We ran r²SCAN on HfPdGeSi [Pmn21] and found that its cell volume per atom is 17.3 Å^3/atom.

When CsHO [Cmc2<sub>1</sub>, #36] ((001) plane strained biaxially by -3%) is calculated with HSE, the cell volume per atom is 18.7 Å^3/atom.

We ran PBEsol+D3(BJ) on ordered Sr<sub>0.75</sub>Ca<sub>0.25</sub>O [Cmmm, #65] and found that its cell volume per atom is 15.6 Å^3/atom.

We ran GGA-PBEsol on MgHfPtPd [F-43m, #216] and found that its cell volume per atom is 16.7 Å^3/atom.

We ran GGA-PBEsol on Li4AgI5 [R3m] and found that its cell volume per atom is 32.2 Å^3/atom.

We ran SevenNet-0+D3(BJ) (machine-learned potential) on ZnHfSiO<sub>5</sub> [C2/c, #15] and found that its cell volume per atom is 13.0 Å^3/atom.

We ran PET-MAD-S 1.6 (machine-learned potential) on TiPtSi [F-43m, #216] and found that its cell volume per atom is 16.8 Å^3/atom.

We ran PET-OMat-S (machine-learned potential) on NaGaO2 [I-42d] and found that its cell volume per atom is 13.5 Å^3/atom. Experimentally, NaGaO2 (Pna21) has a volume of 13.12 Å³/atom (diffraction).

We ran rigid-ion Morse (force field) on ordered Mg<sub>0.25</sub>Zn<sub>0.75</sub>O [P-4m2, #115] ((001) plane strained biaxially by +1%) and found that its cell volume per atom is 11.8 Å^3/atom.

When Ti3P [Pm-3n] is calculated with PET-MAD-S 1.6 (machine-learned potential), the cell volume per atom is 14.7 Å^3/atom.

We ran SevenNet-l3i5 (machine-learned potential) on BaAgO<sub>2</sub> [P4/mmm, #123] and found that its cell volume per atom is 17.6 Å^3/atom.

When bct Si [I4/mmm, #139] (+1.5% uniaxial deformation along [001]) is calculated with WC, the cell volume per atom is 21.7 Å^3/atom. In experiments on unstrained Si (Fd-3m), the volume is 20.02 Å³/atom (diffraction).

We ran r²SCAN on SrLa<sub>2</sub>Se<sub>3</sub> [P-3m1, #164] and found that its cell volume per atom is 29.2 Å^3/atom.

We ran r²SCAN on CaHfP [P4/nmm, #129] and found that its cell volume per atom is 21.6 Å^3/atom.

When rock-salt HfN (+1.6% uniaxial deformation along [111]) is calculated with GGA-PBEsol, the cell volume per atom is 11.5 Å^3/atom. Experiment gives unstrained HfN (Fm-3m) a volume of 11.53 Å³/atom (diffraction).

We ran optB86b-vdW+U on Zn<sub>2</sub>CdTe<sub>3</sub> [Cmc2<sub>1</sub>, #36] and found that its cell volume per atom is 30.3 Å^3/atom.

When V<sub>2</sub>MnFeRu<sub>4</sub> [I4/mmm, #139] is calculated with PET-OMat-S (machine-learned potential), the cell volume per atom is 13.4 Å^3/atom.

We ran LDA on SO<sub>2</sub> [P2<sub>1</sub>2<sub>1</sub>2<sub>1</sub>, #19] (at a pressure of 8 GPa) and found that its cell volume per atom is 11.4 Å^3/atom. In experiments on SO2 (Aea2) at ambient pressure, the volume is 18.45 Å³/atom (143 K, diffraction).

We ran rVV10 on Bi2Te3-type In2Te3 [R-3m] (-1.2% uniaxial strain along [0001]) and found that its cell volume per atom is 32.0 Å^3/atom. In experiments on unstrained In2Te3 (F-43m), the volume is 35.18 Å³/atom (diffraction).

When L12 CrPt<sub>3</sub> [Pm-3m, #221] is calculated with BEEF-vdW, the cell volume per atom is 15.3 Å^3/atom. Measurements on it find a volume of 14.52 Å³/atom (diffraction).

We ran AM05 on Fe2Co [I4/mmm] (at 12 GPa) and found that its cell volume per atom is 10.5 Å^3/atom.

We ran r²SCAN on SrRuTeO<sub>6</sub> [P312, #149] (at a pressure of 10 GPa) and found that its cell volume per atom is 12.9 Å^3/atom.

We ran vdW-DF3-opt2 on CaMg<sub>7</sub>O<sub>8</sub> [P3m1, #156] and found that its cell volume per atom is 12.6 Å^3/atom.

When Y<sub>2</sub>Sc<sub>2</sub>InN<sub>5</sub> [R3m, #160] is calculated with GGA-PBEsol, the cell volume per atom is 12.7 Å^3/atom.

When Mg5Au3 [Cmmm] is calculated with HISS, the cell volume per atom is 18.5 Å^3/atom.

We ran GGA-PBEsol on Cs<sub>2</sub>MgH<sub>4</sub> [I4/mmm, #139] ((100) plane strained biaxially by +2.4%) and found that its cell volume per atom is 19.4 Å^3/atom. In the lab, unstrained Cs2MgH4 (Pnma) shows a volume of 23.59 Å³/atom (diffraction).

We ran WC on LaIn2NC2 [P-3m1] and found that its cell volume per atom is 15.3 Å^3/atom.

We ran GGA-PBEsol on K2AcSbTe4 [P2/m] and found that its cell volume per atom is 37.6 Å^3/atom.

When Y<sub>3</sub>IrPd<sub>2</sub>Al<sub>3</sub> [P-62m, #189] is calculated with PET-OMat-S (machine-learned potential), the cell volume per atom is 19.9 Å^3/atom.

We ran GGA-PBEsol on FrIn<sub>2</sub>Cl<sub>3</sub> [I4/mmm, #139] and found that its cell volume per atom is 35.7 Å^3/atom.

We ran PET-OMAD-S (machine-learned potential) on Y<sub>2</sub>C<sub>3</sub>N<sub>6</sub> [C2/m, #12] and found that its cell volume per atom is 12.5 Å^3/atom.

When Ag2ZnSiS2Te2 [Fmm2] is calculated with r2SCAN-L, the cell volume per atom is 25.4 Å^3/atom.